Calculated properties

- Pb2(CO3)Cl2 [P4/mbm]: r2SCAN meta-GGA electronic permittivity 4.33, refractive index 2.08, birefringence 0.015, reflectance below the gap 0.123, electronic polarisability 18.7 Å³ per formula unit, highest polar longitudinal frequency 1571 cm-1 [observed: refractive index = 2.12 (phosgenite, at 589 nm, anisotropic crystal), size of the birefringence = 0.028 (phosgenite, at 589 nm)]
- Cs2LiScI6 [P-3m1]: r2SCAN and r2SCAN+rVV10 electronic permittivity 3.84, ionic permittivity 4.56, refractive index 1.96, birefringence 0.020, reflectance below the gap 0.105, electronic polarisability 46.1 Å³ per formula unit
- rorisite (CaClF) [P4/nmm]: r2SCAN meta-GGA electronic permittivity 2.89, ionic permittivity 6.89, refractive index 1.70, birefringence 0.029, reflectance below the gap 0.067, electronic polarisability 4.74 Å³ per formula unit [observed: refractive index = 1.635 (rorisite, at 589 nm, along c)]
- molybdenum dibromide dioxide [Cc]: HSE06 hybrid DFT electronic permittivity 4.84, refractive index 2.20, birefringence 0.284, reflectance below the gap 0.141, electronic polarisability 15.0 Å³ per formula unit
- Ag2CdGeS4 [Pna21]: r2SCAN meta-GGA electronic permittivity 6.26, ionic permittivity 2.94, refractive index 2.50, birefringence 0.052, reflectance below the gap 0.184, electronic polarisability 28.0 Å³ per formula unit
- RbC4O2N2H3S [C2/m]: r2SCAN meta-GGA electronic permittivity 2.98, ionic permittivity 2.54, refractive index 1.73, birefringence 0.365, reflectance below the gap 0.071, electronic polarisability 16.0 Å³ per formula unit
- CaBi2O4 [C2/m]: r2SCAN and r2SCAN+rVV10 electronic permittivity 4.68, ionic permittivity 21.5, refractive index 2.16, birefringence 0.337, reflectance below the gap 0.135, electronic polarisability 15.6 Å³ per formula unit
- K2PbCr2O8 [R-3m]: r2SCAN meta-GGA (remark: has imaginary modes) electronic permittivity 3.65, refractive index 1.91, birefringence 0.234, reflectance below the gap 0.098, electronic polarisability 21.9 Å³ per formula unit, highest polar longitudinal frequency 994 cm-1
- Rb3Cr(OH)6 [R-3c]: r2SCAN+U and HSE06 (remark: has imaginary modes) electronic permittivity 2.51, refractive index 1.58, birefringence 0.034, reflectance below the gap 0.051, electronic polarisability 16.2 Å³ per formula unit, highest polar longitudinal frequency 3786 cm-1
- Y3BiO3 [C2/m]: r2SCAN meta-GGA electronic permittivity 8.96, ionic permittivity 17.2, refractive index 2.99, birefringence 0.962, reflectance below the gap 0.249, electronic polarisability 22.9 Å³ per formula unit
- Zn2SnSiAs4 [I-4]: r2SCAN meta-GGA electronic permittivity 12.1, ionic permittivity 2.03, refractive index 3.48, birefringence 0.013, reflectance below the gap 0.306, electronic polarisability 35.1 Å³ per formula unit
- lithium manganate(V) [Pmn2_1]: HSE06 hybrid DFT electronic permittivity 3.16, refractive index 1.78, birefringence 0.047, reflectance below the gap 0.078, electronic polarisability 8.25 Å³ per formula unit
- spiroffite-type Co2Te3O8: r2SCAN+U and PBEsol+U electronic permittivity 4.69, ionic permittivity 11.1, refractive index 2.17, birefringence 0.237, reflectance below the gap 0.136, electronic polarisability 25.2 Å³ per formula unit
- Ag2HgGeSeS3 [Cm]: r2SCAN meta-GGA electronic permittivity 8.50, ionic permittivity 6.30, refractive index 2.92, birefringence 0.132, reflectance below the gap 0.239, electronic polarisability 32.6 Å³ per formula unit
- NZP-type BaTi4(PO4)6: r2SCAN meta-GGA electronic permittivity 3.59, ionic permittivity 11.5, refractive index 1.90, birefringence 0.027, reflectance below the gap 0.096, electronic polarisability 51.2 Å³ per formula unit
- LiLa2VO6 [P-1]: r2SCAN meta-GGA electronic permittivity 3.91, ionic permittivity 10.7, refractive index 1.98, birefringence 0.067, reflectance below the gap 0.108, electronic polarisability 16.4 Å³ per formula unit
- Mn2Pd3O8 [C2/m]: r2SCAN+U and HSE06 electronic permittivity 7.21, ionic permittivity 4.82, refractive index 2.69, birefringence 0.496, reflectance below the gap 0.209, electronic polarisability 24.6 Å³ per formula unit
- bismuth diselenide [C2/m]: r2SCAN and r2SCAN+rVV10 electronic permittivity 15.4, ionic permittivity 33.5, refractive index 3.93, birefringence 0.690, reflectance below the gap 0.353, electronic polarisability 16.6 Å³ per formula unit
- aluminate sodalite Sr4Al6O12S: r2SCAN meta-GGA electronic permittivity 2.68, ionic permittivity 6.59, refractive index 1.64, birefringence 0.000, reflectance below the gap 0.058, electronic polarisability 34.2 Å³ per formula unit
- SrYScTe4 [P2/m]: r2SCAN and r2SCAN+rVV10 electronic permittivity 7.85, ionic permittivity 7.95, refractive index 2.80, birefringence 0.500, reflectance below the gap 0.224, electronic polarisability 39.7 Å³ per formula unit
- LiUO3 [R3c]: HSE06 hybrid DFT electronic permittivity 4.33, refractive index 2.08, birefringence 0.067, reflectance below the gap 0.123, electronic polarisability 8.04 Å³ per formula unit
- zinc-blende beryllium selenide [F-43m]: HSE06 hybrid DFT electronic permittivity 5.57, refractive index 2.36, birefringence 0.000, reflectance below the gap 0.164, electronic polarisability 4.96 Å³ per formula unit [observed: electronic permittivity = 6.1]
- Ba2SnTe3 [C2/c]: HSE06 hybrid DFT electronic permittivity 7.51, refractive index 2.74, birefringence 0.152, reflectance below the gap 0.216, electronic polarisability 39.4 Å³ per formula unit
- Mg3BiSb [P3m1]: r2SCAN and r2SCAN+rVV10 electronic permittivity 12.8, ionic permittivity 14.3, refractive index 3.58, birefringence 0.246, reflectance below the gap 0.317, electronic polarisability 25.4 Å³ per formula unit
- BiCuW2O8 [P-1]: HSE06 hybrid DFT electronic permittivity 5.18, refractive index 2.27, birefringence 0.255, reflectance below the gap 0.152, electronic polarisability 22.2 Å³ per formula unit
- sillenite Bi12TiO20: r2SCAN meta-GGA electronic permittivity 5.71, ionic permittivity 35.9, refractive index 2.39, birefringence 0.000, reflectance below the gap 0.168, electronic polarisability 77.8 Å³ per formula unit [observed: refractive index = 2.58 (single crystal, at 633 nm)]
- Sn2GeF6 [P-1]: r2SCAN meta-GGA electronic permittivity 3.13, ionic permittivity 12.2, refractive index 1.77, birefringence 0.027, reflectance below the gap 0.077, electronic polarisability 15.8 Å³ per formula unit
- rhombohedral double perovskite Ba2BiTaO6: r2SCAN meta-GGA electronic permittivity 5.13, ionic permittivity 111, refractive index 2.27, birefringence 0.021, reflectance below the gap 0.150, electronic polarisability 21.8 Å³ per formula unit
- BaCa2Se3 [P-3m1]: r2SCAN and r2SCAN+rVV10 electronic permittivity 5.10, ionic permittivity 6.39, refractive index 2.26, birefringence 0.019, reflectance below the gap 0.149, electronic polarisability 24.0 Å³ per formula unit
- BaCoP2O7 [P-1]: r2SCAN+U and HSE06 electronic permittivity 2.82, ionic permittivity 5.60, refractive index 1.68, birefringence 0.046, reflectance below the gap 0.064, electronic polarisability 13.0 Å³ per formula unit
- LaMnN2 [Pmmn]: HSE06 hybrid DFT electronic permittivity 9.65, refractive index 3.11, birefringence 0.164, reflectance below the gap 0.263, electronic polarisability 9.52 Å³ per formula unit
- ZnFeO(PO4) [Cc]: r2SCAN+U and HSE06 electronic permittivity 3.56, ionic permittivity 12.5, refractive index 1.89, birefringence 0.241, reflectance below the gap 0.094, electronic polarisability 10.2 Å³ per formula unit